Formula & Symmetry & Case & lab value & Method & Remark & Result \\
\hline
magnesium difluoride & Pnma & - & MgF2 (P42/mnm): band gap 12.4 eV (reflectance) & HSE06 & - & computed minimum direct band gap 8.297 eV \\
MgNb2O6 & P-421m & +2.25% uniaxial strain along [110], other dimensions held & unstrained MgNb2O6 (Pbcn): optical gap 4.2 eV (single crystal, 15 K, optical absorption edge) & HSE06@PBE & - & computed VBM–CBM gap 4.39 eV \\
cubic lithium metaniobate & - & - & LiNbO3 (R-3): highest zone-centre phonon 738 cm⁻¹ (powder, Raman scattering) & PBEsol & without LO-TO splitting & ω$_{max}$(Γ) 556 cm-1 \\
AlCuI$_{4}$ & - & 2D slab, biaxial in-plane strain ε = -0.5% & - & PBE+D3(BJ) & - & strain-induced change in total energy 0.359 meV atom⁻¹; average in-plane stress (tensile positive) -0.251 N/m \\
VW4N5 & P-6m2 & -0.75% biaxial strain in the (0001) plane & - & PBE & - & relative change in the (0001) interplanar spacing 0.510 % \\
Hf1 Se2 Te2 Zr1 & - & isolated sheet, under an in-plane biaxial strain of +0.8% & - & WC & doubtful & vacuum work function 4.94 eV \\
Ag$_{4}$Cd$_{3}$Sc & Im$\bar{3}$m & - & - & PET-MAD-S 1.6 (machine-learned potential) & - & volume 19.0 Å³/atom \\
Ru$_{4}$LaGdSi$_{4}$ & Cmmm & - & - & r2SCAN & - & total magnetic moment per atom 0.72 μB per atom \\
manganous chloride & - & 2D slab & - & PBE & - & a 3.709 Å; avg. NN distance r$_{NN}$ 2.551 Å; distance between the outermost atomic planes 2.773 Å \\
Nb$_{2}$CS & P6$_{3}$/mmc & lattice parameters set to Zr$_{2}$CS values & - & optB86b-vdW & - & density of states within about 0.2 eV of the Fermi energy 0.482 states/eV per atom \\
HfCrAgS$_{4}$ & P2/m & ε_[100] = -0.8%, uniaxial & - & PBEsol & - & a 5.958 Å; unit-cell edge length b 3.543 Å; lattice parameter c 6.374 Å; density 5.760 g/cc; avg. NN distance r$_{NN}$ 2.453 Å; smallest first-neighbour distance of hafnium 2.500 Å \\
Al3PAs2 & P3m1 & - & - & RPBE & - & bulk modulus B 68 GPa \\